{"formula": "Ta2VB6", "sg": "R-3m", "case": "B_{i}[0], relative to the pure elements, supercell of 36 atoms", "xc": "MACE-MPA-0 (machine-learned potential)", "energy of formation [eV]": 4.92}
{"formula": "Zr2Sn2Se5S3", "case": "two-dimensional crystal", "xc": "DFT-PBEsol", "formation energy per atom [eV atom⁻¹]": -0.83}
{"formula": "TaNb2Ru9", "sg": "P-3m1", "case": "(0001) slab, 6.7 Å thick film", "xc": "MACE-MPA-0 (machine-learned potential)", "E_surf [J m⁻²]": 2.29}
{"formula": "HfTiSi4", "sg": "Amm2", "case": "(010) slab, 5.4 Å thick film", "xc": "DFT-PBE", "E_surf [J m⁻²]": 2.01}
{"formula": "palladium", "case": "(110) slab, 12.3 Å thick film", "xc": "optB88-vdW", "theoretical bandgap [eV]": 0.00, "experiment": "bulk Pd (Fm-3m): band gap 0 eV (a metal, no gap)"}
{"formula": "W3GeSi5", "sg": "Fmm2", "case": "In substituting for Si (next to 1 Ge, 4 Si and 5 W), 20% In", "xc": "DFT-r2SCAN", "electronic DOS in a window of about ±0.4 eV centered on the Fermi energy [states/eV per atom]": 0.274}
{"formula": "AlAg", "sg": "P4/mmm", "case": "neutral Ag-on-Al antisite (next to 12 Al), 24-atom cell", "xc": "DFT-r2SCAN", "remark": "doubtful", "electronic DOS in a window of about ±0.4 eV centered on the Fermi energy [states/eV per atom]": 0.291}
{"formula": "MgSb2", "sg": "P21/m", "xc": "DFT-PBE", "cell volume per atom [Å³ per atom]": 28.0}
{"formula": "MoPtNi", "sg": "Imm2", "xc": "DFT-PBEsol", "electronic DOS in a window of about ±0.2 eV centered on the Fermi energy [states/eV per atom]": 0.667, "Fermi velocity averaged over the Fermi surface [10⁵ m/s]": 4.234}
{"formula": "Al6C3N2", "sg": "R-3m", "case": "V_{Al}[0] (next to 1 C and 3 N), 33-atom supercell", "xc": "PBE+D3(BJ)", "remark": "doubtful", "M_tot per cell [Bohr magnetons]": 0.126, "largest local magnetic moment (spin contribution) [Bohr magnetons]": 0.021}
{"formula": "MoVS4", "sg": "P-3m1", "xc": "r²SCAN+D3(BJ)", "electronic DOS in a window of about ±0.4 eV centered on the Fermi energy [states/eV per atom]": 0.149, "spin polarisation near the Fermi level [%]": -34.18, "largest local magnetic moment (spin contribution) [Bohr magnetons]": 0.841}
{"formula": "ScAlN2", "sg": "R-3m", "case": "(11-20) surface, 6.1 Å film", "xc": "DFT-PBEsol", "mean nearest-neighbour distance [Å]": 1.937, "film thickness (nucleus to nucleus) [Å]": 4.670, "shortest interatomic distance [Å]": 1.889}
{"formula": "Ta2NbWMo2", "sg": "Cmm2", "case": "Sn_{Nb}, 1 of 4 replaced", "xc": "DFT-r2SCAN", "substitution energy E_sub [eV]": 0.76}
{"formula": "tetragonal PbTiO3", "sg": "P4mm", "case": "neutral Pb vacancy, 30-atom cell", "xc": "HSEsol", "theoretical largest E_g near the Fermi energy [eV]": 1.415, "theoretical electronic gap between occupied and empty levels [eV]": 1.322}
{"formula": "tetragonal iron(II) telluride", "case": "two-dimensional crystal, 3L", "xc": "DFT-PBE", "WF [eV]": 4.19, "experiment": "FeTe (P4/nmm): work function 4.43 eV (film, 10 layers, (001) face, UPS)"}
{"formula": "NaCdSb", "sg": "Pnma", "case": "In_{Cd}, 1 of 8 replaced", "xc": "rVV10", "theoretical electronic gap between occupied and empty levels [eV]": 0.000}
{"formula": "calcite CaCO3", "sg": "R-3c", "case": "neutral Li interstitial, 40-atom cell", "xc": "MS2", "M_tot per cell [Bohr magnetons]": 1, "largest local magnetic moment (spin contribution) [Bohr magnetons]": 0.303}
{"formula": "Bi2Sb4Se9", "case": "two-dimensional crystal", "xc": "r²SCAN+rVV10", "conduction band minimum below the vacuum level [eV]": 4.84}
{"formula": "HfSn3O8", "sg": "C222", "case": "Si_{Sn} (site 2 of 2), 1 of 12 replaced", "xc": "DFT-r2SCAN", "lattice parameter a [Å]": 5.598, "length of lattice vector b [Å]": 10.27, "unit-cell edge length c [Å]": 5.598, "average nearest-neighbor distance at the 6-coordinate dopant site [Å]": 1.855, "relative change in mean atomic volume [%]": -2.466}
{"formula": "ScBiSSeTe", "case": "V_{Se}[0] (next to 2 Bi and 1 Sc) in a sheet, relative to the pure elements, supercell of 20 atoms", "xc": "DFT (LDA)", "energy of formation [eV]": 1.84}
{"formula": "In2Ga2TeSe3", "case": "two-dimensional crystal", "xc": "DFT-HSE06", "theoretical bandgap [eV]": 2.35}
{"formula": "InAlSbBi", "sg": "R3m", "xc": "PBE+D3(BJ)", "cell volume per atom [Å³ per atom]": 33.9}
{"formula": "BiSb3Te6", "sg": "Pm", "xc": "MACE-MPA-0+D3(BJ) (machine-learned potential)", "cell volume per atom [Å³ per atom]": 32.2}
{"formula": "Na6TlBi", "sg": "R-3m", "case": "V_{Tl}[0], 32-atom supercell", "xc": "DFT-PBEsol", "electronic DOS in a window of about ±0.4 eV centered on the Fermi energy [states/eV per atom]": 0.348}